At the GGA-PBEsol level, rhombohedral Ni3C shows a formation energy from the elements of 0.02 eV per atom. Experiment gives Ni3C (hexagonal, R-3c) a formation enthalpy of 36 kJ/mol (298 K).
According to GGA-PBEsol, In2Al3As3Sb2 (Imm2) (+1% biaxial strain in the (001) plane) has a mean atomic volume of 27.6 Å3/atom.
At the MACE-MPA-0 (machine-learned potential) level, SrRh4P3 (P4/mmm) shows a wavenumber of the lowest-lying optical phonon at the Brillouin zone centre (negative if imaginary) of 58.23 1/cm.
According to r²SCAN+rVV10, CaCrF6 (R-3) has a mean atomic volume of 13.3 Å3/atom. Experiment gives it a volume of 14.54 Å³/atom (diffraction).
At the GGA-PBEsol level, Co3Pt2Cu (No. 12) (-0.75% biaxial strain in the (001) plane) shows a mean atomic volume of 12.2 Å3/atom.
According to LDA+U, DyInCu3Au (R3m) has a spin polarisation near the Fermi level of -8.10 % and a largest on-site spin moment of 5.031 μB.
At the HSE level, Pb4SSe2Te (F222) (+3% biaxial strain in the (110) plane) shows a mean atomic volume of 31.3 Å3/atom.
At the GGA-PBEsol level, Mn2W3Sn (Cmmm) shows a formation energy from the elements of 0.24 eV per atom.
According to DFT-LDA, Sn2ZnO2Cl2 (No. 12) (remark: doubtful: it includes the strain energy of another functional's geometry) has a formation energy from the elements of -1.45 eV per atom.
At the PBEsol+DMFT level, WPt2Co (No. 63) (at 2 GPa) shows a computed energy band gap of 0.00 eV.
According to HSE, MgGeSbAs (No. 5) (C2 order with 67% unlike pairs) (remark: doubtful: it includes the strain energy of another functional's geometry) has an energy difference ΔE with respect to the I212121 ordered configuration of -0.003 meV per atom.
At the r²SCAN level, Al2Ge2O7 (No. 15) shows a formation energy from the elements of -2.52 eV per atom.
According to r²SCAN, Sr2Au3AlGe4 (No. 115) (+1.6% uniaxial strain along [001], other dimensions held) has a density of states within about 0.2 eV of the Fermi energy of 0.290 states/eV per atom.
According to GGA-PBEsol, G-phase MnAl12 has a density of states within about 0.4 eV of the Fermi energy of 0.297 states/eV per atom.
According to rMS-RPBEl, YN2 (Fm-3m) has a density of states within about 0.2 eV of the Fermi energy of 1.187 states/eV per atom and an average electron speed at the Fermi level of 3.695 10⁵ m/s.
At the SevenNet-l3i5+D3(BJ) (machine-learned potential) level, C2H3AuClN (P21/m) (at 1.5 GPa) shows a wavenumber of the lowest-lying optical phonon at the Brillouin zone centre (negative if imaginary) of 28.92 1/cm.